First-principles data

Task: estimate the B3LYP result for β-gallium(III) selenide.
Answer: unit-cell parameter a 6.889 angstrom, b 12.171 angstrom, lattice constant c 6.829 angstrom and unit cell parameter beta 108.43 degrees
When it is measured, a = 6.661, b = 11.652, c = 6.649 Å (X-ray powder diffraction, on the paper's own axes).

Task: estimate the HISS result for Ag3CuS2 (I41/amd) (on the r2SCAN structure).
Answer: calculated direct gap Eg^dir 1.38 eV
Experiment gives it a band gap of 1.05 eV (jalpaite, 298 K, direct).

Q: What does optB88-vdW give for hexagonal nickel(II) sulfide?
A: The c33 is 206 GPa, the c44 is 6.3 GPa and the c66 is 16.5 GPa.

Task: estimate the r2SCAN meta-GGA result for La4InSbS9 (P41212).
Answer: unit-cell parameter a 10.360 angstrom and lattice constant c 28.413 angstrom
Experiment gives it a = 10.273, c = 28.312 Å (293 K, diffraction).

Q: What does rVV10 give for cubic BaZrO3 (Pm-3m) (remark: the highest polar mode's)?
A: The TO phonon wavenumber at the Brillouin zone centre is 491 cm^-1.

Task: estimate the rev-vdW-DF2 result for FeSi-type cobalt monosilicide.
Answer: formation enthalpy -0.59 eV/atom
Experiment gives it a formation enthalpy of -95.9 kJ/mol (298 K).

Task: estimate the HSEsol result for Ag5IO6 (R-3c).
Answer: volume per atom 13.2 Å3/atom
Experiment gives Ag5IO6 (R-3c) a volume of 13.63 Å³/atom (diffraction).

Task: estimate the r2SCAN meta-GGA result for α-sodium antimony disulfide.
Answer: calculated band gap Eg 1.19 eV
In experiments on it, the optical gap is 1.73 eV (at room temperature, by diffuse reflectance, on a powder).

Task: estimate the DFT (PBE) result for TlAgTe2 (I-4m2).
Answer: unit-cell parameter a 3.569 angstrom and lattice constant c 19.020 angstrom
Experiment gives it a = 3.92, c = 15.22 Å (diffraction).

Task: estimate the vdW-DF3-opt2 result for iodargyrite (silver iodide).
Answer: isotropic shear modulus 4.79 GPa, isotropic Young's modulus 13.7 GPa, Poisson's ratio (polycrystalline average) 0.426, c11 37.0 GPa, c12 28.1 GPa and c13 25.9 GPa
Experiment gives it a shear modulus of 4.4 GPa (β), a Young's modulus of 12 GPa (β), a Poisson's ratio of 0.413 (wurtzite, 298 K, Hill average of measured single-crystal constants, ultrasonic pulse), a C11 of 29.3 GPa (295 K), a C12 of 21.3 GPa (β, single crystal, 298 K, constant electric field) and a C13 of 19.6 GPa (wurtzite, 298 K).

Task: estimate the r²SCAN, corrected for spin-orbit coupling result for Pb2Nb2O3(SeO3)4 (C2/c).
Answer: formation enthalpy -1.55 eV/atom

Task: estimate the revPBE+D3 result for InNbO4 (P2/c).
Answer: volume per atom 12.2 Å3/atom
Measurements on it find a volume of 11.96 Å³/atom (diffraction).

Task: estimate the optB86b-vdW result for MnP-type palladium monogermanide (Pnma).
Answer: volume per atom 16.2 Å3/atom
When it is measured, the volume is 15.75 Å³/atom (diffraction).

Q: What does PBE+D3 give for ZnSO4·7H2O (P212121)?
A: The formation enthalpy is -1.16 eV/atom.
In the lab, it shows a formation enthalpy of -3077 kJ/mol for ZnSO4(H2O)7 (orthorhombic).

Task: estimate the DFT-LDA result for orthorhombic LaGaO3 (Pnma).
Answer: optical dielectric constant 5.03

Task: estimate the PBE0 result for gamma-TiAl (P4/mmm).
Answer: μ_spin(Ti) 1.06 μB

Q: What does HSE06+D3 give for ScF3 (Pm-3m) (remark: of the electrons alone, at long wavelengths)?
A: The optical index n is 1.42 and the birefringence Δn is 0.000.
Measurements on it find a refractive index of 1.4 (single crystal, refractometry at 589 nm).

Q: What does HSE06 hybrid DFT give for Li2In2GeS6 (Cc)?
A: The unit-cell parameter a is 12.318 angstrom, the b is 7.190 angstrom, the lattice constant c is 12.253 angstrom and the unit cell parameter beta is 109.94 degrees.
Measurements on Li2In2GeS6 (Cc) find a = 12.165, b = 7.084, c = 12.131 Å (single crystal, 296 K, single-crystal diffraction, on the paper's own axes).

Task: estimate the DD-r²SCANH with spin-orbit coupling result for gurimite (barium orthovanadate) (on the r2SCAN structure).
Answer: calculated band gap Eg 6.65 eV
Experiment gives it a band gap of 3.8 eV (powder, diffuse reflectance).

Q: What does vdW-DF3-opt2 give for rock-salt LaS (Fm-3m) (remark: without LO-TO splitting)?
A: The highest-frequency Γ mode without LO–TO splitting is 266 cm^-1.

Task: estimate the HSE06 hybrid DFT result for lanthanum ferrite perovskite (Pnma) (remark: in its own antiferromagnetic order).
Answer: net spin moment 0.00 μB per atom
In experiments on it, the saturation moment per atom is 0.0088 μB (orthorhombic perovskite, single crystal, in a saturating field, weak ferromagnetic moment of canted antiferromagnet, bulk).

Task: estimate the r²SCANh result for Tl2S (thallium(I) sulfide) (R3) (on the r2SCAN+rVV10 structure).
Answer: calculated band gap Eg 1.56 eV
When it is measured, the band gap is 1.12 eV (anti-CdI2-type superstructure, optical absorption).

Q: What does r²SCANh give for B2 RuGa (Pm-3m)?
A: The net spin moment is 0.18 μB per atom.

Q: What does PBE+D3 give for diamond (carbon)?
A: The calculated band gap Eg is 4.16 eV.
As measured, it has a band gap of 5.4 eV (diamond, 0 K).

Task: estimate the DFT (PBEsol) result for polydymite (trinickel tetrasulfide).
Answer: unit-cell parameter a 9.307 angstrom
When it is measured, a = 9.48 Å.

Task: estimate the vdW-DF3-opt2 result for zinc blende gallium phosphide.
Answer: isotropic shear modulus 51.3 GPa, isotropic Young's modulus 127 GPa, Poisson's ratio (polycrystalline average) 0.234, c11 127 GPa, c12 55.2 GPa and c13 55.2 GPa
In the lab, GaP (F-43m) shows a shear modulus of 56.5 GPa, a Young's modulus of 142.9 GPa (zincblende, isotropic polycrystal average), a Poisson's ratio of 0.31 (single crystal), a C11 of 140.5 GPa (cubic) and a C12 of 62.5 GPa (cubic, single crystal).

Q: What does MACE-MPA-0 (a learned potential that was trained on PBE), at its own relaxed structure and not DFT's give for beta-FeB (Pnma)?
A: The volume per atom is 7.8 Å3/atom.
When it is measured, the volume is 8.23 Å³/atom (300 K, diffraction).

Q: What does BEEF-vdW give for Ce3Ga3Ge2O10S3 (P-62c)?
A: The calculated band gap Eg is 0.00 eV.

Q: What does AM05 give for α-strontium metasilicate (C2/c)?
A: The volume per atom is 15.0 Å3/atom.
When it is measured, the volume is 14.92 Å³/atom (293 K, diffraction).

Task: estimate the rev-vdW-DF2 result for CsCl-type TiRu.
Answer: unit-cell parameter a 3.063 angstrom
Experimentally, TiRu (Pm-3m) has a = 3.06 Å.

Q: What does r²SCAN+rVV10 give for α-chromium (remark: in its own antiferromagnetic order)?
A: The net spin moment is 0.00 μB per atom.

Q: What does MS2, Reuss's bound, as under hydrostatic pressure give for kagome metal CsTi3Bi5?
A: The bulk modulus is 17 GPa.